Simulation summary

## tetragonal MgSnO2 in P4mm
PBE+D3(BJ) results
calculated band gap: 1.46 eV

## rhombohedral In4GaP3Sb2 in R3m
r²SCAN results
calculated band gap: 0.00 eV

## trigonal SnSi5C6 in P3m1, P = 6 GPa
GW (G₀W₀@PBEsol) results
calculated band gap: 1.32 eV

## Pb3ZrSn2O9 in Cmmm, on the lattice of Pb3ZrTi2O9
GGA-PBEsol results
calculated band gap: 2.59 eV

## orthorhombic TiNbGe4 in Amm2
GGA-PBE results
calculated band gap: 0.00 eV

## W3MoSe12 in P4
PBE0@PBE results
calculated band gap: 1.38 eV

## tetragonal HgPb2 in I4/mcm
GGA-PBE results
calculated band gap: 0.00 eV

## tetragonal Ti2Fe4SnC in P4/mmm, (100) plane strained biaxially by -3.6%, remaining dimensions unchanged
DFT-LDA results
calculated band gap: 0.00 eV

## BiSbSe3, two-dimensional (2D) nanosheet, +1% uniaxial strain along the shortest lattice vector
HSE06@PBE results
calculated band gap: 1.07 eV

## orthorhombic MnCoF4 in Cmm2
revPBE results
calculated band gap: 0.77 eV

## monoclinic In5AlAs6 in Cm, -1.5% axial strain in the [100] direction
r²SCAN results
calculated band gap: 0.43 eV

## hexagonal InTe in P63/mmc
PBE0 results
calculated band gap: 1.40 eV
observed: InTe (P63/mmc): band gap 1.8 eV (film, 2 layers, scanning tunnelling spectroscopy)